Computed values

Q: What does PBE0@PBE give for ordered W$_{0.5}$Mo$_{0.5}$Se$_2$ (#12)?
A: The calculated E$_g$ (direct) is 2.336 eV.
When W0.5Mo0.5Se2 (alloy, P63/mmc) is measured, the smallest direct gap is 1.6 eV (80 K, reflectance).

Task: estimate the r²SCAN result for CsGaS$_2$-mC16.
Answer: cell parameter a 7.487 Å, b-axis length 12.32 Å, c 5.922 Å, mass per unit volume 3.521 g cm⁻³, mean NN distance 2.637 Å and β (conventional cell) 113.0 °
Measurements on it find a = 10.572, b = 10.571, c = 16.085 Å (monoclinic TlGaSe2 type, layered, single crystal, 293 K, single-crystal XRD, on the paper's own axes).

Task: estimate the GGA-PBE result for ordered Zr$_{0.5}$Ti$_{0.5}$N (#187).
Answer: average DOS within approximately ±0.2 eV of the Fermi level 0.292 states/eV per atom

Q: What does r²SCAN give for a (11$\bar{2}$0)-oriented surface of WSiC$_2$ (#186) (7.8 Å film)?
A: The calculated band-gap energy is 0.00 eV.